Calculated properties

Task: estimate the PBEsol result for Al$_{2}$PSb [No. 166] (remark: doubtful).
Answer: mean Fermi velocity 10.35 10⁵ m/s

Task: estimate the PBE result for CuAu-ordered AsGa$_{2}$P (biaxially strained by +2% in the (001) plane).
Answer: strain normal to the (001) plane -1.685 %

Task: estimate the WC result for LiNaS$_{2}$ [No. 194] (biaxially strained by +1.5% in the (0001) plane).
Answer: theoretical smallest direct gap 0.945 eV

Q: What does WC give for GaGeSb$_{3}$SnTe$_{8}$ [No. 6]?
A: The density of states within about 0.4 eV of the Fermi level is 0.356 states/eV per atom.

Task: estimate the PBE result for filled skutterudite Fe$_{4}$P$_{12}$Sm.
Answer: energy of formation -0.62 eV/atom

Task: estimate the PBEsol result for GeSi$_{4}$ [No. 160] (+1.12% shear deformation between [11-20] and [1-100]).
Answer: hole mass (harmonic mean over directions) 0.195 m_e, energy relative to the unstrained cell 0.512 meV/atom and shear stress 0.712 GPa

Q: What does PBEsol give for a freestanding sheet of SSeZr?
A: The mean distance to the nearest neighbour is 2.590 Å, the height between the outermost atoms is 3.026 Å, the lattice constant a is 3.687 Å and the mean distance from the Zr site to its 6 nearest neighbours is 2.613 Å.

Q: What does MACE-MPA-0 (machine-learned potential) give for Bi$_{2}$Li [No. 63]?
A: The energy of formation is -0.20 eV/atom.

Q: What does PBE give for smithsonite (zinc carbonate)?
A: The hole mass (harmonic mean over directions) is 1.742 m_e.

Q: What does PET-OMAD-S (machine-learned potential) give for TaNb4CN4 [Amm2] (+2.25% shear strain between [010] and [100])?
A: The energy relative to the unstrained cell is 2.917 meV/atom and the shear stress is 3.824 GPa.

Task: estimate the PW91 result for Co$_{3}$PtSi$_{8}$ [No. 65] (under 4 GPa).
Answer: density of states within about 0.4 eV of the Fermi level 0.283 states/eV per atom

Task: estimate the PBEsol result for Ge$_{3}$N$_{8}$Sn$_{3}$ [No. 6].
Answer: mean distance from the Sn site to its 4 nearest neighbours 2.023 Å

Q: What does MACE-MPA-0 (machine-learned potential) give for AgNi$_{2}$Sn [No. 25] (remark: without LO-TO splitting)?
A: The top optical phonon is 204 cm-1.

Q: What does SevenNet-0 (machine-learned potential) give for AgTa$_{3}$W$_{4}$ [No. 6] ([010] axis strained uniaxially by +0.5%)?
A: The volume is 17.0 Å³/atom.

Q: What does HSE06+D3(BJ)-ATM give for ScZnAlO4 [R3m] (-1% biaxial strain in the (0001) plane)?
A: The theoretical smallest direct gap is 5.101 eV.

Task: estimate the PET-MAD-S 1.6 (machine-learned potential) result for RuCuAl2 [Cmmm] (-0.5% biaxial strain in the (100) plane).
Answer: energy relative to the unstrained cell 0.566 meV/atom and mean in-plane stress, positive in tension -1.379 GPa

Task: estimate the PBEsol result for MoSe$_{3}$TeTi [No. 11].
Answer: density of states within about 0.4 eV of the Fermi level 0.346 states/eV per atom

Task: estimate the MACE-MPA-0 (machine-learned potential) result for rock-salt hafnium monocarbide [No. 225] ([001] axis strained uniaxially by -3%).
Answer: volume 12.4 Å³/atom

Task: estimate the PBE+D3 result for CdSb [Pbca] (-0.75% biaxial strain in the (001) plane).
Answer: energy relative to the unstrained cell 0.805 meV/atom and mean in-plane stress, positive in tension -0.598 GPa

Q: What does PBEsol give for AgCl$_{2}$Na [No. 164] (biaxially strained by -0.75% in the (0001) plane)?
A: The theoretical smallest direct gap is 1.491 eV.

Q: What does PBE give for Ca$_{5}$Cr$_{2}$Hg [No. 72]?
A: The volume is 31.1 Å³/atom.

Task: estimate the PBE result for Al$_{2}$CoRh [No. 123].
Answer: energy of formation -0.81 eV/atom

Task: estimate the PBEsol result for Ag5PS4I2 [Amm2] (-1% biaxial strain in the (001) plane).
Answer: longest distance from I to its first shell of neighbours 3.148 Å and strain normal to the (001) plane 1.762 %

Q: What does PBEsol give for Al$_{3}$IrNiRh [No. 99]?
A: The density of states within about 0.2 eV of the Fermi level is 0.423 states/eV per atom, the Drude plasma energy (mean over directions) is 4.793 eV, the Drude plasma energy (in the basal plane) is 4.899 eV, the resistivity times mean free path, ρλ (mean over directions) is 12.56 10⁻¹⁶ Ω m² and the resistivity times mean free path, ρλ (in the basal plane) is 13.79 10⁻¹⁶ Ω m².

Task: estimate the PET-OMAD-S (machine-learned potential) result for rhodium silicide [No. 14] (biaxially strained by -0.5% in the (100) plane).
Answer: volume 12.9 Å³/atom
As measured, unstrained RhSi (P21/c) has a volume of 13.04 Å³/atom (diffraction).

Task: estimate the PBEsol result for TaZrN2 [P-6m2] (remark: doubtful).
Answer: mean Fermi velocity 4.558 10⁵ m/s

Q: What does PET-OMAD-S (machine-learned potential) give for CuSbTe2 [R3m]?
A: The elastic constant C11 is 49.04 GPa, the elastic constant C12 is 41.92 GPa, the elastic constant C13 is 38.30 GPa, the elastic constant C33 is 63.99 GPa and the elastic constant C44 is -18.11 GPa.

Q: What does LDA give for HfO$_{8}$Zr$_{3}$ [No. 6] (biaxially strained by +1.2% in the (001) plane) (remark: doubtful)?
A: The mean electron mass is 1.67 m_e.

Task: estimate the LDA result for a sheet of BiSbTe3.
Answer: ionization energy 5.30 eV

Task: estimate the LDA result for InN$_{2}$Sc [No. 123] ([110] axis strained uniaxially by -0.5%) (remark: without LO-TO splitting).
Answer: top optical phonon 524 cm-1

Q: What does GFN1-xTB (tight binding) give for AlIn$_{3}$N$_{4}$ [No. 156]?
A: The shear modulus (Hill average) is 30.12 GPa, the Young's modulus (Hill average) is 80.33 GPa, the elastic constant C11 is 123.6 GPa, the elastic constant C12 is 59.26 GPa, the elastic constant C13 is 55.15 GPa and the elastic constant C33 is 137.4 GPa.

Q: What does r2SCAN give for BiNbO$_{6}$Pb$_{2}$ [No. 38] (biaxially strained by -1% in the (010) plane)?
A: The mean electron mass is 0.60 m_e.